Computed values

PBEsol+D3 run on OF₂ [No. 141], at 1 GPa finished: volume = 13.3 Å³/atom
DFT-PBEsol run on RhIr₂Mg₃Si₃ [No. 189] finished: volume = 14.6 Å³/atom
PET-OMat-S (machine-learned potential) run on Sc₃Si₂ [No. 127] finished: volume = 19.3 Å³/atom
DFT-PBEsol run on Cu₄CaP₂ [No. 166] finished: volume = 14.3 Å³/atom
rVV10 run on alpha-V₂O₅ [No. 59] finished: volume = 12.9 Å³/atom; vs expt.: volume 12.65 Å³/atom (diffraction)
DFT (LDA) run on VNb₃Ta₂C₃ [No. 156] finished: volume = 13.0 Å³/atom
hybrid DFT (HSE06) run on In5AlSb6 [P3m1] finished: volume = 34.1 Å³/atom
DFT-PBEsol run on Ru₅Ti [No. 189] finished: volume = 13.6 Å³/atom
DFT-PBEsol run on Ti2Rh2CoNi3 [Fmmm] finished: volume = 12.1 Å³/atom
LAK run on SnPd [No. 194] finished: volume = 21.6 Å³/atom; vs expt.: SnPd (Pnma): volume 18.74 Å³/atom (diffraction)
GAM run on Cr₇Ge [No. 200], +1% biaxial strain in the (001) plane finished: volume = 11.9 Å³/atom
DFT-PBEsol run on In2Al5As6Sb [R3m], -1.5% biaxial strain in the (0001) plane finished: volume = 24.6 Å³/atom
DFT-PBEsol run on IrCoHf₂Zr₂Si₄ [No. 21] finished: volume = 16.5 Å³/atom
DFT-PBEsol run on cubic antiperovskite Sr₃NSb finished: volume = 27.2 Å³/atom
PET-OMAD-S (machine-learned potential) run on Cd₄HgSSe₄ [No. 44] finished: volume = 27.6 Å³/atom
HSE06+D3(BJ) run on Sn₂VS₅Se [No. 156] finished: volume = 20.7 Å³/atom
GFN1-xTB (tight binding) run on CuPt-ordered Ga₂PAs [No. 160], +1% biaxial strain in the (0001) plane finished: volume = 23.5 Å³/atom
DFT-PBEsol run on Sc2InN3 [Immm] finished: volume = 11.7 Å³/atom
HSE03 run on NbTa₃AsP₃ [No. 8] finished: volume = 16.0 Å³/atom
TPSS run on Al₂TiSi [No. 119] finished: volume = 14.6 Å³/atom
hybrid DFT (HSE06) run on Mg₃Cd₂S₂Te₃ [No. 160] finished: volume = 30.0 Å³/atom
vdW-DF2 run on Si₅C [No. 156] finished: volume = 17.9 Å³/atom
PBEsol+D3 run on AuCs₃Cl₂ [No. 139] finished: volume = 39.4 Å³/atom
hybrid DFT (HSE06) run on Bi₂BaO₆ [No. 162] finished: volume = 17.3 Å³/atom
DFT (r2SCAN) run on Pb₂SrS₃ [No. 164] finished: volume = 27.1 Å³/atom
DFT-PBEsol run on In₃NAs₂ [No. 156] finished: volume = 23.6 Å³/atom
MACE-MPA-0 (machine-learned potential) run on Y3GaO [Pm-3m] finished: volume = 20.9 Å³/atom
rVV10 run on Ag2HgSnS2Te2 [Fmm2] finished: volume = 30.3 Å³/atom
DFT (r2SCAN) run on MoCaN₂ [No. 194] finished: volume = 11.2 Å³/atom
DFT-PBEsol run on Zn6In2N [Fm-3m] finished: volume = 15.4 Å³/atom
DFT (r2SCAN) run on InMoTaC [No. 164] finished: volume = 15.1 Å³/atom
DFT (r2SCAN) run on TaZrC [No. 12] finished: volume = 15.4 Å³/atom